First-principles data

HfPtSi [F-43m], (001) biaxial strain, ε = +2.4%; GGA-PBEsol; directionally averaged hole effective mass (harmonic mean) 0.392 m₀; Voigt–Reuss–Hill shear modulus 67.37 GPa; VRH Young's modulus 177.0 GPa; elastic strain energy 14.39 meV atom⁻¹; average in-plane stress (σxx + σyy)/2 (tensile > 0) 5.264 GPa
BN [F-43m], (110) biaxial strain, ε = -3%; GGA-PBE; directionally averaged hole effective mass (harmonic mean) 0.532 m₀; elastic strain energy 35.33 meV atom⁻¹; average in-plane stress (σxx + σyy)/2 (tensile > 0) -33.37 GPa
ZnIn2Se4 [I-4]; DFT-LDA; directionally averaged hole effective mass (harmonic mean) 0.196 m₀
Al2PSb [P-4m2]; SCAN; directionally averaged hole effective mass (harmonic mean) 0.253 m₀
AlBAs2 [P-4m2]; MS2; directionally averaged hole effective mass (harmonic mean) 0.265 m₀
HgCd2S3 [P3m1], in the HgZn2S3 lattice; GLLB-SC; directionally averaged hole effective mass (harmonic mean) 0.311 m₀
BaO [Fm-3m], in the SrO lattice; GGA-PBE; directionally averaged hole effective mass (harmonic mean) 0.784 m₀
ordered Mg0.5Hg0.5S [P-4m2], -2% uniaxial strain parallel to [001]; RPBE+SOC; directionally averaged hole effective mass (harmonic mean) 0.408 m₀
cubic BAs, (001) biaxial strain, ε = +1.5%; SCAN; directionally averaged hole effective mass (harmonic mean) 0.220 m₀; elastic strain energy 5.653 meV atom⁻¹; average in-plane stress (σxx + σyy)/2 (tensile > 0) 4.667 GPa
B3 AlAs, -1% uniaxial strain parallel to [001]; r2SCAN meta-GGA; directionally averaged hole effective mass (harmonic mean) 0.269 m₀; elastic strain energy 0.590 meV atom⁻¹; longitudinal stress in uniaxial tension (+) or compression (−) -0.799 GPa
GaAl2P2As [P3m1]; GLLB-SC; directionally averaged hole effective mass (harmonic mean) 0.320 m₀
antifluorite Li2S [Fm-3m]; GGA-PBE; directionally averaged hole effective mass (harmonic mean) 0.727 m₀
MgO [Fm-3m]; GGA-PBE; directionally averaged hole effective mass (harmonic mean) 0.837 m₀; Voigt–Reuss–Hill shear modulus 120.5 GPa; VRH Young's modulus 286.3 GPa; elastic constant C11 276.5 GPa; elastic constant C12 91.17 GPa; vs observed: shear modulus 130.3 GPa (rock salt, single crystal, 300 K, Brillouin light scattering with XRD), Young's modulus 310 GPa (at room temperature, on a single crystal), C11 297.08 GPa (single crystal, 298 K), C12 95.1 GPa (293 K)
TiSiC2 [P-4m2]; GGA-PBEsol; directionally averaged hole effective mass (harmonic mean) 1.182 m₀; Voigt–Reuss–Hill shear modulus 57.23 GPa; VRH Young's modulus 156.0 GPa; elastic constant C11 357.9 GPa; elastic constant C12 67.36 GPa
half-Heusler TiNiGe [F-43m]; DFT-LDA; directionally averaged hole effective mass (harmonic mean) 0.884 m₀
Al3AsSb2 [P3m1]; LAK; directionally averaged hole effective mass (harmonic mean) 0.219 m₀; Voigt–Reuss–Hill shear modulus 37.19 GPa; VRH Young's modulus 91.67 GPa; elastic constant C11 111.1 GPa; elastic constant C12 31.52 GPa